With vdW-DF-C09, we obtain for VNbO4 (space group Cmmm, no. 65) (remark: doubtful: it includes the strain energy of another functional's geometry) a formation energy per atom of -2.73 eV per atom.

Calculations on CsTiBr3 (space group P63/mmc, no. 194) (+1% biaxial strain parallel to (0001)) with PW91 (remark: doubtful: the k-mesh, or the interpolation on it, may be too coarse) yield a max. atomic spin moment ms of 1.243 μ_B.

With DFT-PBE, we obtain for TiNbAl2 (space group Pmmm, no. 47) (pressurized to 3 GPa) a mean atomic volume of 16.2 A^3/atom.

Calculations on ordered Zr0.5Ti0.5O2 (space group Pmma, no. 51) (biaxially strained by -4.5% in the (001) plane, cell otherwise fixed) with DFT-PBEsol yield a total energy per atom referenced to zero strain of 84.98 meV atom⁻¹ and an average in-plane stress (tensile positive) of -25.88 GPa.

Calculations on ordered Ta0.5Nb0.5As0.5P0.5 (space group Cm, no. 8) (-0.75% uniaxial strain parallel to [010]) with DFT-PBEsol yield a total energy per atom referenced to zero strain of 0.723 meV atom⁻¹ and a uniaxial stress σ (positive in tension) of -1.849 GPa.

Calculations on tetragonal barium titanate (space group P4mm, no. 99) (pressurized to 2.5 GPa) with PET-OMat-S (machine-learned potential) yield a min. optical phonon freq. at Γ (imag. as negative) of -138.5 cm-1.

Calculations on ordered MoS0.75SeTe0.25 (space group Pm, no. 6) (+0.5% uniaxial strain parallel to [010]) with PBE+D3(BJ) yield a first-shell Se bond distance (max.) of 2.537 Å and an average transverse strain of -0.094 %.

Calculations on hcp Ru (space group P63/mmc) (at 4 GPa) with DFT-PBEsol (remark: without LO-TO splitting) yield a highest Γ-point phonon frequency of 275 cm-1.

With SCAN, we obtain for ScBi2FeO6 (space group R3, no. 146) (remark: not the ground state) a max. atomic spin moment ms of 4.100 μ_B.

Experimentally, Ge0.25Si0.75 (diamond-type random alloy, Fd-3m) has a highest zone-centre phonon of 502 cm⁻¹ (film, 300 K, Raman scattering). Calculations on ordered Ge0.25Si0.75 (space group R3m, no. 160) (+4.5% biaxial strain parallel to (0001)) with DFT-PBE (remark: without LO-TO splitting) yield a highest Γ-point phonon frequency of 458 cm-1.

Calculations on ordered Ga0.8Al0.2N (space group R-3m, no. 166) with DFT-PBEsol yield a mean atomic volume of 9.2 A^3/atom.

With HSE06@PBE, we obtain for LuAlO3 (space group R-3c) a theoretical Eg (direct) of 6.861 eV.

Calculations on ordered TiS0.5SeTe0.5 (space group P3m1, no. 156) with PBE+D3(BJ) yield a ρ of 5.334 g/cc, an average nearest-neighbor distance of 2.546 Å, a unit-cell edge length a of 3.434 Å, a cell length c of 12.60 Å and a mean Ti-site bond distance (CN = 6) of 2.584 Å.

Calculations on RuCoSi2 (space group P21, no. 4) with DFT-r2SCAN yield a max. atomic spin moment ms of 0.986 μ_B.

As measured, NiFe (P4/mmm) has a volume of 11.49 Å³/atom (diffraction). With SevenNet-l3i5 (machine-learned potential), we obtain for NiFe (space group Pm-3m, no. 221) a mean atomic volume of 11.3 A^3/atom.

With DFT-r2SCAN, we obtain for Sr2TiNbO6 (space group P4/mmm, no. 123) (+2.4% biaxial strain parallel to (100)) a mean atomic volume of 13.0 A^3/atom.

Experimentally, Ba (Im-3m) has a C44 of 9.5 GPa (single crystal), a Poisson's ratio of 0.28 (A2, 298 K), a longitudinal speed of sound of 2.16 km/s, a transverse speed of sound of 1160 m/s (295 K) and a Debye temperature of 110 K (low temperature). Calculations on body-centered cubic barium with DFT-PBE yield a stiffness matrix element C44 of 10.42 GPa, a Voigt-Reuss-Hill Poisson ratio ν_VRH of 0.233, a longitudinal wave speed cL in a polycrystal of 2.149 km s⁻¹, a speed of sound (shear waves, polycrystal) of 1.267 km s⁻¹ and a Debye temperature from elastic constants of 104.8 K.

With TPSS, we obtain for MgCd2PAs (space group P3m1, no. 156) a mean atomic volume of 21.6 A^3/atom.

With DFT-PBEsol, we obtain for TaNbO5 (space group P21/m, no. 11) (-3% biaxial strain parallel to (001)) (remark: doubtful) a reciprocal of the direction-averaged inverse hole effective mass of 2.055 m₀.

With DFT-PBE, we obtain for LaLuAl2O6 (space group I-42m, no. 121) (+1.2% uniaxial strain parallel to [001]) an electron effective mass m* of 0.76 m₀.

Calculations on SnSi2C3 (space group Imm2) with DFT-r2SCAN yield a theoretical VBM–CBM gap of 1.40 eV.

Calculations on tetra-auricupride (AuCu) (+2% biaxial strain parallel to (001)) with DFT-PBEsol yield an electronic DOS in a window of about ±0.2 eV centered on the Fermi energy of 0.318 states/eV per atom, an avg. Fermi velocity vF of 10.89 10⁵ m/s, a total energy per atom referenced to zero strain of 2.792 meV atom⁻¹ and an average in-plane stress (tensile positive) of 1.459 GPa.

Calculations on simple cubic antimony with DFT (LDA) yield an avg. Fermi velocity vF of 15.94 10⁵ m/s.

With DFT-PBEsol, we obtain for Rb2LiMoF6 (space group Fm-3m) a net magnetic moment μ of 0.30 Bohr magnetons per atom.